DFT results

As measured, SrTiO3 (cubic perovskite, Pm-3m) at ambient pressure has a highest zone-centre phonon of 546 cm⁻¹ (earlier experimental reports).
Q: What does DFT-PBEsol give for cubic strontium titanium oxide (SrTiO3) (Pm-3m, no. 221) (pressure: 20 GPa) (remark: without LO-TO splitting)?
A: The ω_max(Γ) is 650 cm^-1.

Task: estimate the GFN1-xTB (tight binding) result for a two-dimensional (2D) nanosheet of WNbS3Se (+1.5% in-plane uniaxial strain perpendicular to the shortest lattice vector, other dimensions fixed).
Answer: density of states within about 0.2 eV of the Fermi energy 0.775 states/eV per atom, strain energy 1.687 meV per atom and 2D uniaxial stress σ (positive in tension) 1.096 N/m

Q: What does DFT-r2SCAN give for orthorhombic Sr2NiSn3O9 (Fmm2, no. 42)?
A: The largest single-site spin moment (m_max) is 1.660 μB.

Q: What does DFT-PBEsol give for rhombohedral Au5Ag2 (R-3m, no. 166) (ε_biax = +0.75% in the (0001) plane)?
A: The density of states within about 0.2 eV of the Fermi energy is 0.292 states/eV per atom.